When RbSrAu10 (space group P6/mmm) is calculated with DFT-r2SCAN, the cell volume per atom is 22 Å3/atom. We ran DFT-PBEsol on AlBP2 (space group Pmc21, #26) and found that its cell volume per atom is 16 Å3/atom. When InGaAl2N4 (space group P3m1) is calculated with DFT-PBE, the cell volume per atom is 12 Å3/atom. When TlSrI3 (space group Cmcm, #63) is calculated with PET-MAD-S 1.6 (machine-learned potential), the cell volume per atom is 43 Å3/atom. We ran MACE-MPA-0+D3(BJ) (machine-learned potential) on In5GaAl4P10 (space group Pm, #6) and found that its cell volume per atom is 23 Å3/atom. When MoIr (space group R-3m, #166) is calculated with MACE-MPA-0 (machine-learned potential), the cell volume per atom is 15 Å3/atom. In the lab, MoIr (Pmma) shows a volume of 14.64 Å³/atom (diffraction). When ordered MgS0.6Te0.4 (space group I-4m2, #119) is calculated with DFT-PBE, the cell volume per atom is 27 Å3/atom. We ran DFT-PBEsol on ordered Mg0.8Zn0.2O (space group C2/m, #12) and found that its cell volume per atom is 9 Å3/atom.